Al2Ni6Lu3 [Im-3m] was studied in phonons alone in r2SCAN, at 300 K, where its mean free path of electrons at 300 K in r2SCAN equals 7.5 nm.

Within hybrid DFT (HSE06), MoErO4Br [P-1] is found to have a formation energy of -2.50 eV per atom.

Within isotropic Eliashberg theory in r2SCAN, L12 MgAg3 [Pm-3m] is found to have a superconducting temperature by isotropic Eliashberg theory of 0.0 K.

Within linear response in r2SCAN, MgSc2O [R-3m] is found to have an electron-phonon coupling λ of 0.419.

Within DFT (r2SCAN), CaCoRuO5 [P-1] is found to have a largest atomic moment of 2.56 μB and a magnetisation of 0.12 T.

Within r2SCAN, for the best-conducting or the mean polarisation, Sc2LaS4 [Cmcm] is found to have an energy of the lowest plasmon for the best-conducting or the mean polarisation of 1.34 eV.

Within DFT (r2SCAN), orthorhombic LaS2 is found to have a lattice thermal conductivity in its best direction at 300 K by the Boltzmann equation in r2SCAN of 3.13 W/(m K).

scheelite-type WSrO4 (temperature: 300) was studied in hybrid DFT (HSE06), where its lattice thermal conductivity in its best direction at 300 K by the Boltzmann equation in HSE06 equals 2.60 W/(m K), its mean lattice thermal conductivity with one isotope of each element at 300 K by the Boltzmann equation in HSE06 equals 2.58 W/(m K), its share of the heat-carrying phonons' scattering that is by four-phonon collisions at 300 K by the Boltzmann equation in HSE06 equals 7.3 %, its free path beyond which half of the heat is carried at 300 K by the Boltzmann equation in HSE06 equals 14.8 nm, its lattice thermal conductivity along a at 300 K by the Boltzmann equation in HSE06 equals 2.60 W/(m K) and its lattice thermal conductivity along b at 300 K by the Boltzmann equation in HSE06 equals 2.60 W/(m K). Measurements on WSrO4 (I41/a) find a thermal conductivity of 3.133 W/(m K) (in the basal plane, 303.15 K, laser flash diffusivity with DSC specific heat).

Within DFT (r2SCAN), the (20-1) surface of La5Ni2Cu5 [C2/m] (no spin) is found to have a work function of 2.84 eV.

orthorhombic TiGd2O5 was studied in DFT (r2SCAN), where its bulk modulus equals 142 GPa.

Within Boltzmann equation in r2SCAN+U, usovite-type V2CoCaBa2F14 is found to have a share of the lattice thermal conductivity that is tunnelling between modes at 300 K by the Boltzmann equation in r2SCAN+U of 40.95 % and a mean width of the phonons, as a share of their frequency, in r2SCAN+U at 300 K of 4.7 %.

SnZnCu2Te3Se [Cm] (anion: Se) was studied in r2SCAN+rVV10, where its energy of hydrolysis to H2Se equals 0.48 eV per H₂O.

Within r2SCAN with the gap of HSE06, with independent particles, GdTeBr [Pmmn] is found to have a film's extinction coefficient k at 193 nm of 1.26 and a film's refractive index n at 193 nm of 2.09.

Within DFT (r2SCAN), the (201) facet of ZrY4N5 [C2/m] is found to have a surface energy of 1.60 J/m².

Within r2SCAN, for the best-conducting or the mean polarisation, PrNdSb [I4/mmm] (remark: above a zero of ε1 at 1.81 eV that is too damped to count) is found to have an energy of the lowest plasmon for the best-conducting or the mean polarisation of 13.54 eV.

The (102) surface of RbAu3In4 [P4/mmm] was studied in DFT (r2SCAN), where its work function equals 3.55 eV.